Relaxed structures from a DFT study of Re on Y's site in YF3 (Pnma)

They can include metastable forms and reference structures, such as a clean host or a free molecule. Learned potentials proposed many of the starting structures, and made any amorphous part.

A periodic cell (F72ReY23, charge -2), relaxed in DD-RSH-CAM with forces of up to 0.11 eV/Å left:
96
Lattice="6.3732 -6.8609 4.3766 -6.3732 -6.8609 -4.3766 6.3732 0 -8.7532" pbc="T T T"
F 2.271 -6.517 -11.372
Y 2.374 -8.561 -10.673
F 1.002 -7.313 -9.315
F 3.078 -5.145 -9.138
Y 5.574 -8.512 -9.02
Y 5.575 -1.777 -9.02
Re 6.317 -12.006 -8.76
Y 0.865 -5.145 -8.649
F 3.302 -8.512 -8.376
F -0.992 -6.406 -8.21
F 5.387 -6.403 -8.181
F 5.387 -3.886 -8.182
F 5.156 -10.409 -8.032
F 2.119 -6.408 -7.167
F 2.119 -3.882 -7.167
F 2.114 -10.712 -7.125
F 8.61 -6.408 -7.093
F 8.61 -3.882 -7.093
F 8.644 -10.633 -6.996
F 0.154 -8.599 -6.998
Y 3.988 -12.006 -6.903
F 6.547 -8.491 -6.938
Y 4.004 -5.145 -6.877
F 6.547 -1.799 -6.938
Y 2.323 -8.559 -6.35
Y 2.323 -1.731 -6.35
F 6.119 -12.005 -6.277
Y 8.747 -8.59 -6.297
F -0.144 -5.145 -6.1
F 6.186 -5.145 -6.127
F -2.075 -7.327 -6.014
F 4.189 -7.284 -6.038
F 4.19 -3.006 -6.038
F 4.127 -9.816 -5.922
F 4.127 -0.474 -5.922
F 1.063 -7.318 -4.965
F 1.063 -2.972 -4.965
F 3.011 -12.006 -4.861
F 1.053 -9.851 -4.939
F 7.375 -9.838 -4.938
F 7.396 -7.287 -4.907
F 7.396 -3.003 -4.907
F 3.015 -5.144 -4.825
Y 5.512 -8.568 -4.653
F -2.932 -5.145 -4.737
F 9.308 -5.145 -4.726
Y 5.512 -1.721 -4.654
Y -0.821 -8.592 -4.619
Y 0.894 -12.006 -4.149
Y 0.855 -5.145 -4.091
Y 7.165 -5.145 -4.104
F -3.014 -8.559 -3.99
F 9.676 -8.639 -3.999
F 3.386 -8.534 -3.893
F 3.386 -1.756 -3.894
F -1.035 -10.72 -3.841
F 5.382 -10.744 -3.834
F -0.933 -6.468 -3.79
F 5.303 -6.423 -3.838
F 5.303 -3.866 -3.838
F -0.933 -3.821 -3.79
F 11.53 -6.741 -3.656
F 2.261 -13.296 -2.772
F 2.261 -10.716 -2.772
F 2.164 -6.443 -2.765
F 2.164 -3.847 -2.765
F 8.487 -6.438 -2.748
F 0.234 -8.583 -2.618
F 6.527 -8.551 -2.622
Y -2.408 -5.145 -2.567
F 0.233 -1.707 -2.617
Y 4.094 -12.006 -2.399
Y 4.005 -5.145 -2.45
F 0.078 -12.006 -2.078
Y 2.374 -8.631 -1.877
Y 2.374 -1.659 -1.877
F -0.093 -5.145 -1.757
F 6.212 -5.145 -1.812
F -2.104 -9.806 -1.624
F 4.299 -9.824 -1.637
F -2.045 -7.305 -1.635
F 4.23 -7.29 -1.624
F -2.045 -2.984 -1.635
F 4.23 -3 -1.624
F 0.923 -9.926 -0.571
F 7.426 -7.3 -0.563
F 0.924 -0.363 -0.571
F 1.1 -7.319 -0.523
F 2.942 -5.145 -0.544
F 1.1 -2.971 -0.523
Y 5.552 -8.557 -0.242
Y 0.919 -5.145 0.289
F 3.36 -8.591 0.387
F 5.338 -6.431 0.536
Y 4.217 -5.145 2.176
F 4.269 -7.344 2.753

A periodic cell (F72ReY23, charge -3, net moment 1 μB), relaxed in DD-RSH-CAM:
96
Lattice="6.3732 -6.8609 4.3766 -6.3732 -6.8609 -4.3766 6.3732 0 -8.7532" pbc="T T T"
F 2.197 -6.447 -11.432
Y 2.247 -8.495 -10.82
F 1.024 -7.319 -9.285
Y 5.483 -8.578 -9.059
F 3.014 -5.12 -9.125
Y 5.571 -1.751 -9.065
Y 0.829 -5.145 -8.503
F 3.38 -8.55 -8.242
F 5.322 -6.395 -8.198
F 5.354 -3.877 -8.178
F -1.014 -6.476 -8.11
F 5.453 -10.298 -7.612
F 8.48 -3.858 -7.166
F 2.163 -10.714 -7.138
F 2.13 -6.418 -7.116
F 8.551 -6.409 -7.116
F 2.131 -3.855 -7.125
F 8.619 -10.578 -7.031
F 0.162 -8.629 -6.977
Y 4.105 -11.997 -6.946
F 6.571 -8.33 -6.893
Y 4.012 -5.148 -6.866
F 6.434 -1.756 -6.942
Y 2.333 -8.579 -6.301
Y 8.723 -8.546 -6.307
Y 2.347 -1.709 -6.336
F -0.133 -5.157 -6.115
F 6.157 -5.162 -6.103
F -2.085 -7.377 -6.01
F 4.189 -7.279 -5.992
F 4.191 -3.013 -6.025
F 4.198 -0.476 -6.003
F 5.983 -12.099 -5.885
F 4.077 -9.822 -5.801
F 1.048 -2.978 -4.965
F 1.051 -9.876 -4.929
F 7.358 -9.835 -4.924
F 1.039 -7.322 -4.947
F 7.382 -2.983 -4.936
F 3.027 -12.026 -4.804
F 7.42 -7.287 -4.831
F 3.003 -5.161 -4.81
F 9.23 -5.171 -4.798
F -2.964 -5.153 -4.75
Y 5.522 -1.715 -4.654
Y -0.822 -8.606 -4.631
Y 5.52 -8.564 -4.646
Y 0.899 -12.059 -4.142
Y 0.816 -5.146 -4.077
Y 7.179 -5.134 -4.083
F -3.002 -8.605 -4.028
F 9.694 -8.603 -3.997
F 3.375 -1.76 -3.966
F 3.341 -8.514 -3.883
F 11.608 -6.577 -3.89
F -0.974 -10.727 -3.764
F -0.976 -6.478 -3.813
F 5.308 -6.425 -3.833
F 5.298 -3.863 -3.837
F -0.973 -3.819 -3.821
F 5.365 -10.708 -3.732
F 2.304 -13.362 -2.791
F 2.127 -6.44 -2.768
F 2.177 -3.858 -2.803
F 2.177 -10.745 -2.731
F 8.528 -6.416 -2.716
F 0.209 -1.706 -2.666
F 0.176 -8.582 -2.622
F 6.519 -8.54 -2.591
Y -2.46 -5.124 -2.568
Y 4.002 -5.17 -2.469
Y 4.05 -12.022 -2.407
F 0.113 -12.452 -2.117
Y 2.339 -8.602 -1.888
Y 2.373 -1.736 -1.908
F -0.15 -5.164 -1.821
F 6.231 -5.141 -1.832
F -2.35 -9.676 -1.696
F 4.204 -7.307 -1.688
F 4.237 -9.825 -1.632
F -2.15 -7.256 -1.627
F 4.251 -3.056 -1.621
F -2.067 -2.982 -1.647
F 0.966 -9.81 -0.563
F 1.016 -7.305 -0.567
F 7.438 -7.313 -0.564
F 2.911 -5.163 -0.586
F 1.027 -3.11 -0.625
F 1.095 -0.706 -0.512
Y 5.53 -8.552 -0.276
Re -0.203 -11.603 -0.247
Y 0.869 -5.18 0.26
F 3.337 -8.55 0.359
F 5.29 -6.421 0.378
Y 4.197 -5.065 2.159
F 4.255 -7.335 2.688

A periodic cell (F72ReY23, charge -4), relaxed in DD-RSH-CAM with forces of up to 0.27 eV/Å left:
96
Lattice="6.3732 -6.8609 4.3766 -6.3732 -6.8609 -4.3766 6.3732 0 -8.7532" pbc="T T T"
F 2.171 -6.41 -11.456
Y 2.194 -8.471 -10.894
F 1.052 -7.337 -9.277
Y 5.44 -8.765 -9.061
F 3.007 -5.108 -9.134
Y 5.565 -1.746 -9.09
Y 0.84 -5.146 -8.493
F 3.401 -8.615 -8.198
F 5.294 -6.353 -8.189
F 5.35 -3.854 -8.164
F -0.992 -6.492 -8.08
F 5.78 -10.286 -7.379
F 8.377 -3.814 -7.21
Y 4.237 -11.891 -7.055
F 2.164 -10.7 -7.145
F 2.133 -6.421 -7.12
F 8.511 -6.422 -7.143
F 2.136 -3.844 -7.126
F 8.652 -10.558 -7.04
F 0.156 -8.642 -6.963
Y 4.018 -5.143 -6.863
F 6.383 -1.727 -6.942
F 6.559 -8.204 -6.791
Y 2.36 -1.675 -6.354
Y 2.329 -8.587 -6.289
Y 8.714 -8.519 -6.323
F 6.129 -5.167 -6.064
F -0.135 -5.144 -6.119
F -2.076 -7.384 -6.02
F 4.164 -7.275 -5.975
F 4.178 -3.013 -6.008
F 4.207 -0.49 -5.998
F 6.003 -12.201 -5.835
F 4.08 -9.823 -5.824
F 1.033 -7.316 -4.957
F 1.057 -2.97 -4.971
F 1.061 -9.885 -4.927
F 7.376 -9.834 -4.926
F 9.156 -5.195 -4.86
F 7.362 -2.975 -4.945
F 7.453 -7.295 -4.754
F -2.949 -5.16 -4.762
F 2.994 -5.166 -4.811
F 3.037 -12.012 -4.662
Y 5.539 -8.553 -4.674
Y 5.522 -1.709 -4.66
Y -0.815 -8.615 -4.643
Y 0.89 -12.073 -4.105
F -3.005 -8.6 -4.071
Y 0.81 -5.142 -4.084
Y 7.181 -5.132 -4.054
F 9.712 -8.602 -4.001
F 11.617 -6.554 -3.956
F 3.334 -8.534 -3.895
F 3.384 -1.752 -3.946
F -0.964 -10.731 -3.787
F -0.977 -6.488 -3.819
F 5.303 -6.431 -3.829
F 5.287 -3.86 -3.824
F -0.969 -3.813 -3.831
F 5.379 -10.7 -3.747
F 2.117 -6.444 -2.783
F 2.18 -3.86 -2.821
F 2.285 -13.384 -2.741
F 2.14 -10.746 -2.689
F 0.189 -8.605 -2.656
F 8.564 -6.381 -2.691
F 0.21 -1.691 -2.671
F 6.512 -8.532 -2.581
Y -2.456 -5.133 -2.566
Y 3.999 -5.178 -2.47
Y 4.032 -12.019 -2.44
F 0.079 -12.537 -2.106
Y 2.326 -8.598 -1.887
Y 2.37 -1.75 -1.9
F -2.419 -9.644 -1.795
F -0.162 -5.173 -1.846
F 6.234 -5.143 -1.829
F 4.194 -7.313 -1.708
F -2.051 -2.991 -1.652
F 4.234 -9.829 -1.647
F -2.2 -7.266 -1.627
F 4.247 -3.069 -1.622
F 0.992 -3.132 -0.68
F 0.979 -7.335 -0.579
F 7.463 -7.312 -0.56
F 2.878 -5.172 -0.621
F 1.019 -9.816 -0.549
F 1.12 -0.752 -0.454
Re -0.249 -11.528 -0.258
Y 5.535 -8.548 -0.297
F 3.348 -8.543 0.345
F 5.307 -6.437 0.328
Y 0.844 -5.208 0.252
Y 4.26 -4.999 2.234
F 4.237 -7.342 2.671

A periodic cell (F72ReY23, charge +2, net moment 2 μB), relaxed in DD-RSH-CAM with forces of up to 0.13 eV/Å left:
96
Lattice="6.3732 -6.8609 4.3766 -6.3732 -6.8609 -4.3766 6.3732 0 -8.7532" pbc="T T T"
F 1.823 -6.253 -11.684
Y 2.318 -8.662 -10.64
F 1.063 -7.315 -9.341
F 2.957 -5.145 -9.233
Y 5.505 -8.574 -8.985
Y 5.503 -1.711 -8.982
Y 0.831 -5.145 -8.457
F 3.358 -8.609 -8.351
F 5.317 -6.411 -8.268
F 5.316 -3.878 -8.267
F 5.531 -13.204 -8.165
F 5.551 -10.826 -8.165
F -1.029 -6.464 -8.166
F 8.203 -10.888 -7.309
F 2.149 -10.742 -7.085
F 2.169 -6.421 -7.109
F 8.533 -6.404 -7.099
F 2.168 -3.87 -7.109
F 8.534 -3.885 -7.099
F 0.159 -8.571 -6.981
F 6.556 -8.556 -7.012
F 6.556 -1.736 -7.009
Y 4.085 -12.01 -6.833
Y 4.041 -5.145 -6.78
Y 2.335 -8.572 -6.313
Y 8.692 -8.489 -6.264
Y 2.334 -1.719 -6.312
F 6.235 -5.145 -6.198
F 4.238 -9.831 -6.055
F -0.186 -5.145 -6.15
F -2.198 -7.266 -5.971
F 4.237 -7.296 -6.029
F 4.236 -2.995 -6.028
F 4.234 -0.461 -6.05
F 6.063 -12.008 -5.923
F 7.435 -9.837 -4.966
F 1.018 -9.828 -4.933
F 1.003 -7.301 -4.899
F 7.399 -7.272 -4.917
F -5.303 -6.992 -4.947
F 1.003 -2.989 -4.899
F 7.4 -3.018 -4.915
F 3.104 -12.006 -4.782
F -3.536 -5.149 -4.843
F 3.021 -5.145 -4.766
F 9.444 -5.145 -4.769
Y -0.863 -8.569 -4.601
Y 5.53 -8.575 -4.638
Y 5.53 -1.716 -4.638
Y 0.908 -12.006 -4.262
Y 0.847 -5.145 -4.149
Y 7.216 -5.145 -4.087
F 3.348 -8.567 -3.976
F 9.728 -8.543 -3.975
F 3.348 -1.724 -3.973
F -3.053 -8.531 -3.907
F 5.344 -10.688 -3.79
F -1.063 -6.405 -3.77
F 5.321 -6.419 -3.827
F -1.063 -3.884 -3.77
F 5.321 -3.871 -3.826
F -0.953 -10.761 -3.726
F 2.146 -13.278 -2.794
F 2.146 -10.733 -2.794
F 2.142 -6.423 -2.724
F 8.521 -6.411 -2.709
F 2.142 -3.866 -2.723
Y 4.042 -12.006 -2.577
F 6.532 -8.58 -2.605
F 0.132 -8.605 -2.503
Y 4.017 -5.144 -2.458
F 0.132 -1.683 -2.503
Y -2.213 -5.144 -2.296
Y 2.365 -8.563 -1.984
Y 2.363 -1.725 -1.982
F 6.199 -5.145 -1.808
F -2.287 -7.281 -1.654
F -0.111 -5.144 -1.737
F -2.286 -3.008 -1.654
F -2.13 -9.889 -1.593
F 4.175 -9.884 -1.595
F 4.215 -7.306 -1.589
F 4.214 -2.983 -1.589
F 0.014 -12.003 -1.494
F 1.074 -10.151 -0.574
F 7.391 -7.322 -0.557
F 1.053 -7.405 -0.511
F 1.052 -2.882 -0.509
F 3.041 -5.144 -0.372
Y 5.51 -8.581 -0.223
Re 1.031 -11.999 0.094
Y 0.851 -5.143 0.293
F 3.32 -8.617 0.469
F 5.421 -6.389 0.65
Y 4.009 -5.145 1.912
F 4.241 -7.262 2.78

A periodic cell (F72ReY23, net moment 2 μB), relaxed in DD-RSH-CAM with forces of up to 0.12 eV/Å left:
96
Lattice="6.3732 -6.8609 4.3766 -6.3732 -6.8609 -4.3766 6.3732 0 -8.7532" pbc="T T T"
F 2.304 -6.516 -11.397
Y 2.338 -8.568 -10.677
F 1.039 -7.322 -9.26
F 3.034 -5.151 -9.125
Y 5.525 -8.557 -9.01
Y 5.477 -1.654 -8.975
Y 0.83 -5.163 -8.485
F 5.542 -10.915 -8.329
F 3.374 -8.583 -8.341
F 5.352 -6.406 -8.197
F 5.329 -3.85 -8.219
F -1.035 -6.455 -8.137
F 8.438 -10.911 -7.281
F 2.171 -10.737 -7.116
F 2.156 -6.427 -7.094
F 8.496 -6.409 -7.146
F 2.125 -3.872 -7.099
F 8.523 -3.857 -7.139
F 0.158 -8.585 -6.957
F 6.536 -8.591 -7.015
F 6.505 -1.712 -6.94
Y 4.082 -12.043 -6.844
Y 4.023 -5.132 -6.822
Y 2.348 -8.582 -6.317
Y 8.693 -8.572 -6.329
Y 2.321 -1.716 -6.315
F 6.208 -5.123 -6.162
F 4.265 -9.835 -6.086
F -0.181 -5.133 -6.131
F -2.16 -7.284 -5.994
F 4.231 -7.291 -6.023
F 4.2 -2.993 -6.015
F 6.024 -12.052 -5.917
F 4.158 -0.464 -5.941
F 7.414 -9.877 -4.986
F 7.398 -7.305 -4.96
F 1.04 -9.85 -4.94
F 1.038 -7.298 -4.914
F -3.383 -5.19 -4.891
F 1.002 -2.972 -4.906
F 7.409 -2.993 -4.917
F 3.045 -11.994 -4.777
F -5.401 -6.985 -4.769
F 3.018 -5.119 -4.771
F 9.356 -5.122 -4.849
Y 5.542 -8.578 -4.658
Y -0.835 -8.571 -4.645
Y 5.521 -1.714 -4.634
Y 0.853 -11.999 -4.16
Y 0.826 -5.126 -4.112
Y 7.222 -5.139 -4.12
F -3.024 -8.584 -3.981
F 3.357 -8.573 -4.006
F 9.665 -8.613 -3.984
F 3.342 -1.743 -3.91
F -1.03 -10.729 -3.825
F 5.343 -10.688 -3.79
F 11.428 -6.557 -3.814
F -1.035 -6.418 -3.81
F 5.336 -6.414 -3.835
F -1.063 -3.861 -3.807
F 5.336 -3.864 -3.833
F 2.146 -13.286 -2.762
F 2.157 -10.693 -2.777
F 2.158 -6.401 -2.751
F 8.516 -6.424 -2.752
F 2.122 -3.848 -2.705
F 0.183 -8.605 -2.601
F 6.535 -8.57 -2.624
Y 4.033 -11.995 -2.513
Y 4.026 -5.114 -2.467
F 0.154 -1.637 -2.53
Y -2.36 -5.186 -2.408
Y 2.368 -8.526 -1.99
Y 2.353 -1.678 -1.902
F -0.093 -12.007 -1.833
F -0.15 -5.119 -1.771
F 6.205 -5.132 -1.79
F -2.251 -3.01 -1.661
F -2.137 -9.869 -1.621
F 4.203 -9.832 -1.629
F -2.061 -7.332 -1.611
F 4.226 -7.283 -1.641
F 4.222 -2.98 -1.638
F 1.027 -7.301 -0.577
F 7.387 -7.299 -0.558
F 1.102 -9.816 -0.533
F 1.027 -2.86 -0.505
F 3.016 -5.129 -0.42
Y 5.51 -8.565 -0.23
Re 1.007 -11.777 -0.134
Y 0.831 -5.112 0.25
F 3.323 -8.577 0.404
F 5.332 -6.404 0.548
Y 3.998 -5.14 1.906
F 4.181 -7.31 2.683

A periodic cell (F72ReY23, charge -2, net moment 2 μB), relaxed in DD-RSH-CAM:
96
Lattice="6.3732 -6.8609 4.3766 -6.3732 -6.8609 -4.3766 6.3732 0 -8.7532" pbc="T T T"
F 2.242 -6.527 -11.387
Y 2.374 -8.562 -10.667
F 1.016 -7.315 -9.269
F 3.052 -5.145 -9.106
Y 5.567 -8.515 -9.017
Y 5.565 -1.776 -9.016
Re 6.329 -12.01 -8.775
Y 0.833 -5.145 -8.484
F 3.333 -8.53 -8.352
F 5.397 -6.404 -8.188
F 5.397 -3.887 -8.188
F -1.015 -6.457 -8.107
F 5.234 -10.442 -8.013
F 2.145 -10.72 -7.108
F 2.156 -6.419 -7.106
F 8.616 -6.412 -7.118
F 2.156 -3.872 -7.106
F 8.616 -3.878 -7.118
F 8.615 -10.625 -7.01
F 0.167 -8.611 -6.978
Y 4.043 -12.006 -6.866
F 6.568 -8.501 -6.947
Y 4.038 -5.145 -6.856
F 6.569 -1.79 -6.947
Y 2.346 -8.56 -6.314
Y 8.747 -8.589 -6.29
Y 2.346 -1.729 -6.314
F -0.113 -5.145 -6.115
F 6.225 -5.145 -6.144
F -2.108 -7.324 -5.989
F 4.229 -7.285 -6.035
F 4.229 -3.005 -6.035
F 5.975 -12.005 -5.88
F 4.16 -9.813 -5.92
F 4.159 -0.477 -5.919
F 1.048 -7.313 -4.953
F -5.503 -7.139 -5.003
F 1.048 -2.977 -4.953
F 3.052 -12.006 -4.855
F 1.055 -9.845 -4.942
F 7.389 -9.836 -4.892
F 7.419 -7.29 -4.908
F 7.419 -3 -4.908
F 3.037 -5.145 -4.79
F 9.338 -5.144 -4.762
F -2.972 -5.145 -4.724
Y -0.84 -8.59 -4.638
Y 5.53 -8.575 -4.631
Y 5.53 -1.715 -4.631
Y 0.911 -12.005 -4.251
Y 0.837 -5.145 -4.074
Y 7.208 -5.145 -4.116
F -3.034 -8.56 -3.992
F 9.706 -8.622 -3.975
F -1.107 -10.696 -3.95
F 3.36 -8.524 -3.937
F 5.325 -6.422 -3.858
F 5.325 -3.868 -3.858
F 3.358 -1.766 -3.937
F -0.957 -6.461 -3.784
F -0.957 -3.829 -3.783
F 5.358 -10.694 -3.73
F 11.606 -6.712 -3.632
F 2.274 -13.304 -2.806
F 2.278 -10.706 -2.807
F 2.142 -6.444 -2.765
F 2.141 -3.846 -2.764
F 8.518 -6.431 -2.732
F 0.212 -8.585 -2.626
F 6.541 -8.54 -2.601
Y -2.446 -5.145 -2.555
F 0.212 -1.705 -2.624
Y 3.999 -5.145 -2.486
Y 4.067 -12.006 -2.38
F 0.081 -11.994 -2.331
Y 2.361 -8.637 -1.914
F 6.221 -5.145 -1.869
Y 2.361 -1.653 -1.916
F -0.102 -5.145 -1.754
F 4.209 -7.311 -1.684
F 4.208 -2.977 -1.688
F -2.088 -9.818 -1.627
F 4.266 -9.826 -1.612
F -2.068 -7.303 -1.624
F -2.068 -2.988 -1.624
F 0.874 -10.007 -0.625
F 7.428 -7.305 -0.566
F 2.939 -5.145 -0.566
F 1.091 -7.351 -0.534
F 1.091 -2.937 -0.533
Y 5.534 -8.561 -0.26
Y 0.923 -5.145 0.276
F 3.341 -8.59 0.386
F 5.271 -6.454 0.434
Y 4.219 -5.145 2.07
F 4.284 -7.333 2.751

A periodic cell (F72ReY23, charge -4, net moment 2 μB), relaxed in DD-RSH-CAM with forces of up to 0.12 eV/Å left:
96
Lattice="6.3732 -6.8609 4.3766 -6.3732 -6.8609 -4.3766 6.3732 0 -8.7532" pbc="T T T"
F 2.316 -6.334 -11.093
Y 2.372 -8.471 -10.687
F 0.991 -7.293 -9.199
Y 5.562 -8.64 -8.97
F 3.115 -5.069 -9.01
Y 5.558 -1.583 -8.903
Y 0.777 -5.136 -8.481
F 3.322 -8.496 -8.339
F 5.12 -10.611 -8.166
F -1.065 -6.43 -8.077
F 5.375 -6.418 -8.139
F 5.373 -3.888 -8.143
F 2.15 -10.644 -7.222
F 8.473 -6.375 -7.154
F 8.493 -3.794 -7.202
F 2.127 -6.402 -7.107
F 2.083 -3.866 -7.12
F 0.154 -8.588 -6.955
Y 4.041 -11.936 -6.85
F 8.697 -10.574 -6.928
F 6.519 -8.535 -6.924
Y 4.004 -5.12 -6.873
F 6.245 -1.695 -6.709
Y -2.387 -5.194 -6.617
Y 2.311 -1.688 -6.363
Y 8.744 -8.565 -6.275
Y 2.345 -8.549 -6.348
F -0.142 -5.148 -6.117
F 6.166 -5.117 -6.109
F 4.198 -9.748 -5.988
F 4.194 -7.254 -6.003
F 4.128 -2.989 -6.048
F 5.979 -12.032 -5.903
F -2.107 -7.33 -5.949
F 4.025 -0.418 -5.806
F 2.877 -11.784 -5.034
F 1.086 -9.841 -4.961
F 1.116 -7.286 -4.963
F 9.258 -5.099 -4.957
F 1.067 -2.989 -5.043
F 7.314 -9.85 -4.898
F 7.361 -7.275 -4.934
F 7.404 -2.961 -4.939
F 3.043 -5.14 -4.815
Y -0.771 -8.578 -4.668
Y 5.504 -8.56 -4.645
Y 5.461 -1.682 -4.618
F -2.868 -5.063 -4.541
Y 0.889 -11.998 -4.17
F 9.527 -8.643 -4.053
Y 0.871 -5.123 -4.11
Y 7.202 -5.099 -4.146
F -0.991 -10.743 -3.876
F 3.361 -8.545 -3.931
F -4.834 -7.919 -3.935
F 3.36 -1.861 -3.909
F -0.881 -6.444 -3.789
F 5.321 -6.39 -3.822
F -0.902 -3.812 -3.808
F 5.32 -3.841 -3.845
F 5.274 -10.715 -3.728
F -2.643 -8.636 -3.705
F 11.096 -6.633 -3.676
F 2.458 -13.314 -3.244
F 0.317 -1.774 -2.938
F 2.176 -6.425 -2.756
F 8.48 -6.38 -2.818
F 2.161 -3.95 -2.76
F 2.206 -10.747 -2.75
F 0.261 -8.607 -2.687
F 6.478 -8.56 -2.63
Y 4.023 -5.089 -2.453
Y -2.33 -5.061 -2.427
F -0.073 -11.966 -1.983
Y 2.338 -8.564 -1.891
Y 2.243 -1.561 -1.909
F -0.151 -5.153 -1.773
F 6.227 -5.084 -1.825
F 4.227 -7.252 -1.666
F -2.165 -9.896 -1.605
F 4.206 -9.818 -1.606
F -2.001 -7.32 -1.555
F 4.228 -3.015 -1.594
F -1.982 -2.876 -1.618
Re 0.889 -13.206 -0.691
F 7.355 -7.255 -0.704
F 0.949 -3.067 -0.697
F 1.064 -9.665 -0.551
F 1.03 -7.216 -0.595
F 3.056 -5.142 -0.4
Y 5.539 -8.563 -0.323
Y 0.824 -5.113 0.216
F 3.377 -8.495 0.398
F 5.335 -6.407 0.486
Y 4.003 -5.11 1.863
F 4.16 -7.224 2.674

A periodic cell (F72ReY23, charge -4, net moment 2 μB), relaxed in HSE06 with forces of up to 0.12 eV/Å left:
96
Lattice="6.3732 -6.8609 4.3766 -6.3732 -6.8609 -4.3766 6.3732 0 -8.7532" pbc="T T T"
F 2.263 -6.315 -11.092
Y 2.369 -8.466 -10.673
F 0.999 -7.3 -9.179
Y 5.58 -8.654 -8.991
F 3.109 -5.064 -9.014
Y 5.588 -1.564 -8.938
Y 0.772 -5.136 -8.487
F 3.322 -8.501 -8.352
F 5.165 -10.64 -8.194
F 5.358 -6.43 -8.154
F 5.358 -3.876 -8.16
F -1.084 -6.427 -8.09
F 2.148 -10.643 -7.202
F 8.482 -3.784 -7.188
F 2.12 -6.404 -7.097
F 8.468 -6.383 -7.136
F 2.072 -3.864 -7.108
F 8.646 -10.588 -6.953
Y 4.06 -11.936 -6.859
F 0.149 -8.59 -6.943
F 6.513 -8.533 -6.922
Y 4.003 -5.115 -6.871
F 6.244 -1.695 -6.715
Y -2.404 -5.187 -6.626
Y 2.323 -1.69 -6.357
Y 8.748 -8.574 -6.277
Y 2.356 -8.547 -6.336
F -0.143 -5.145 -6.128
F 6.19 -5.119 -6.131
F 4.225 -9.751 -6.016
F -2.098 -7.323 -5.96
F 4.209 -7.244 -6.009
F 4.14 -2.996 -6.045
F 6.021 -12.04 -5.944
F 4.039 -0.4 -5.809
F 2.921 -11.776 -5
F 1.074 -2.991 -5.013
F 7.328 -9.854 -4.895
F 1.099 -9.842 -4.945
F 1.119 -7.279 -4.943
F 7.379 -7.273 -4.925
F 9.282 -5.093 -4.934
F 7.416 -2.966 -4.931
F 3.049 -5.143 -4.794
Y -0.769 -8.578 -4.664
Y 5.512 -8.562 -4.646
Y 5.46 -1.683 -4.616
F -2.929 -5.056 -4.548
Y 0.894 -11.996 -4.171
F 9.543 -8.65 -4.054
Y 0.858 -5.125 -4.101
Y 7.208 -5.102 -4.14
F -0.999 -10.739 -3.883
F 3.348 -8.547 -3.95
F -4.852 -7.906 -3.94
F 5.312 -3.842 -3.858
F 3.338 -1.868 -3.919
F 5.257 -10.712 -3.751
F -0.915 -6.446 -3.796
F 5.317 -6.397 -3.833
F -0.928 -3.814 -3.816
F -2.669 -8.644 -3.738
F 11.113 -6.624 -3.7
F 2.446 -13.336 -3.242
F 0.272 -1.766 -2.882
F 8.482 -6.383 -2.803
F 2.191 -10.735 -2.743
F 2.159 -6.432 -2.737
F 2.147 -3.934 -2.746
F 0.23 -8.611 -2.648
F 6.477 -8.568 -2.62
Y 4.016 -5.092 -2.462
Y -2.354 -5.068 -2.429
F -0.062 -11.924 -1.965
Y 2.342 -8.574 -1.881
Y 2.241 -1.543 -1.884
F -0.147 -5.161 -1.782
F 6.239 -5.08 -1.835
F 4.239 -7.248 -1.673
F -2.154 -9.892 -1.619
F 4.221 -9.825 -1.616
F -2.008 -7.307 -1.574
F 4.237 -3.014 -1.61
F -1.989 -2.894 -1.639
Re 0.91 -13.18 -0.693
F 7.362 -7.254 -0.695
F 0.965 -3.077 -0.693
F 1.041 -7.224 -0.574
F 1.09 -9.709 -0.528
F 3.061 -5.142 -0.388
Y 5.544 -8.561 -0.318
Y 0.812 -5.113 0.235
F 3.367 -8.494 0.386
F 5.336 -6.403 0.49
Y 4.002 -5.108 1.869
F 4.188 -7.23 2.657
